Compound, Symmetry, Case, Theory, Remark, Result, measured
K4NaAgCl6, Cmmm, +3.38% shear strain between [010] and [001], revPBE+D3(BJ), -, electron band mass 0.54 m_e, -
La3Tl, Pm-3m, -1.2% biaxial strain in the (001) plane, r2SCAN, -, mean atomic volume 32.2 A^3/atom, unstrained La3Tl (Pm-3m): volume 33.75 Å³/atom (diffraction)
CdTe, -, -, GLLB-SC, -, calculated smallest direct gap 1.450 eV, "band gap 1.49 eV (zincblende, 298 K, direct)"
TaNbC2, P4/mmm, -, LDA, -, lattice parameter a 3.130 Å; lattice constant c 4.427 Å; D_calc 11.40 g/cm^3; mean NN distance 2.213 Å, -
Na4IrO4, I4/m, -1.2% uniaxial strain along [110], PBE, -, lattice constant c 4.783 Å; D_calc 4.642 g/cm^3; mean NN distance 2.099 Å; shortest Ir–neighbor distance in the first coordination shell 1.936 Å; distance from Ir to its farthest first-shell neighbor 1.937 Å; average Poisson strain 0.205 %, "unstrained Na4IrO4 (tetragonal, I4/m): a = 7.184, c = 4.725 Å (300 K, powder XRD)"
LiHgSnSb2, P-4m2, -, PET-OMat-S (machine-learned potential), -, mean atomic volume 31.7 A^3/atom, -
CuInBi, I4mm, -, rev-vdW-DF2, doubtful, DOS within ~0.2 eV of EF 0.407 states/eV per atom; average Fermi velocity 8.586 10⁵ m/s, -
Fe3SeO6, R3, on the lattice of Fe3SO6, r2SCAN, -, mean NN distance 1.846 Å; mean Se-site bond distance (CN = 3) 1.780 Å, -
MgGaB2C2, Pmm2, -, LDA, -, DOS within ~0.2 eV of EF 0.174 states/eV per atom, -
delafossite PtCoO2, -, -, PBEsol, -, DOS within ~0.2 eV of EF 0.190 states/eV per atom; average Fermi velocity 5.871 10⁵ m/s; orientationally averaged unscreened plasma frequency 4.532 eV; intraband plasma energy for polarisation parallel to the basal plane 5.548 eV; intraband plasma energy for polarisation parallel to the c axis 0.214 eV; ρ0λ averaged over transport directions 19.80 10⁻¹⁶ Ω m², -
1T-MnTe2, -, -, PET-OMat-S (machine-learned potential), doubtful: it includes the strain energy of another functional's geometry, E − E(Pa-3) -84.13 meV per atom, -
ordered Hg0.5Zn0.5Se0.5Te0.5, R3m, -, PBE, doubtful, elastic modulus C44 14.51 GPa; ν_VRH 0.348; polycrystalline longitudinal elastic wave velocity vl 3.011 km s⁻¹; transverse acoustic velocity vT in polycrystalline form 1.455 km s⁻¹; Debye temperature (elastic) 156.7 K, -
beta-Sn, I41/amd, -, LDA, -, DOS within ~0.2 eV of EF 0.445 states/eV per atom; average Fermi velocity 13.27 10⁵ m/s; Voigt–Reuss–Hill shear modulus 24.42 GPa; E_Hill 64.26 GPa; elastic modulus C11 84.18 GPa; elastic modulus C12 56.22 GPa, "shear modulus 20.4 GPa (tetragonal, polycrystal), Young's modulus 44 GPa (β (tetragonal)), C11 73.5 GPa (tetragonal, single crystal, 293 K), C12 59.4 GPa (β-Sn (white), 300 K)"
Bi2ScAlO6, C2/m, -, PBEsol, -, ΔHf -2.19 eV per atom, -
Hf3Zr3AlGe, R-3, -, SevenNet-l3i5 (machine-learned potential), without LO-TO splitting, top zone-centre optical mode 254 cm-1, -
Sn2F3I, Cmcm, -, PBEsol, -, distance from I to its farthest first-shell neighbor 3.803 Å, -